| Compound | Space group | Case | Theory | Remark | Result | measured |
|---|---|---|---|---|---|---|
| NaLuAs₂O₆ | R3 | - | SevenNet-l3i5 (machine-learned potential) | - | formation energy from the elements -1.88 eV/atom | - |
| Cs₂KYNb₂O₈ | P3m1 | - | SevenNet-l3i5 (machine-learned potential) | - | formation energy from the elements -2.57 eV/atom | - |
| Sr2ScSbO6 | I4/m | +0.8% biaxial strain in the (110) plane | DFT-PBEsol | - | ΔE vs. the undeformed cell 1.710 meV per atom; direction-averaged in-plane stress σ_ip (positive for tension) 2.614 GPa | - |
| Sr₂RuBO₆ | Fm3̄m | - | WC | not the ground state | N(E) within ~0.2 eV of E_F 0.468 states/eV per atom; degree of spin polarisation around E_F -6.38 %; maximum local spin moment 0.704 Bohr magnetons | - |
| MgLu₃O | Pm3̄m | - | DFT (r2SCAN) | - | bulk modulus 81 GPa | - |
| Pb₃SSe₂ | P3̄m1 | - | DFT-PBEsol | - | formation energy from the elements -0.55 eV/atom | - |
| SiSe2 | I-42d | - | DFT (r2SCAN) | - | volume per atom 26.4 Å³/atom | SiSe2 (Ibam): volume 28.25 Å³/atom (diffraction) |
| ordered PbSe₀.₂₅Te₀.₇₅ | P4/mmm | under biaxial strain of -1.5% in the (110) plane | r2SCAN+rVV10 | - | calculated min. direct gap 0.484 eV | - |
| TaWV₂C₄ | P2/m | - | hybrid DFT (HSE06) | - | calculated energy band gap 0.00 eV | - |
| MgHfAg₄ | Cmmm | - | hybrid DFT (HSE06) | - | calculated energy band gap 0.00 eV | - |
| LaAu2Zn2B | P4/mmm | - | DFT (r2SCAN) | - | volume per atom 18.2 Å³/atom | - |
| ordered BeCd₀.₅Hg₀.₅Se₂ | I4̄ | - | DFT (r2SCAN) | - | m_e* 0.17 m0 | - |
| zinc telluride | P6₄22 | - | PET-MAD-S 1.6 (machine-learned potential) | - | volume per atom 26.0 Å³/atom | ZnTe (F-43m): volume 28.08 Å³/atom (diffraction) |
| IrSn₂ | Fm3̄m | - | HISS+SOC | - | calculated energy band gap 0.00 eV | band gap 0 eV (a metal, no gap) |
| InSb₃STe₃Se₂ | Cm | - | r2SCAN+D3(BJ) | - | ρ 5.894 g/cm3; average distance from each atom to its closest neighbor 2.755 Å; length of lattice vector a 19.88 Å; lattice parameter b 4.111 Å; cell length c 7.313 Å; interaxial angle β in the conventional cell 96.83 ° | - |
| pyrite-type nickel diarsenide | Pa3̄ | - | DFT (r2SCAN) | - | volume per atom 15.8 Å³/atom | volume 16.01 Å³/atom (diffraction) |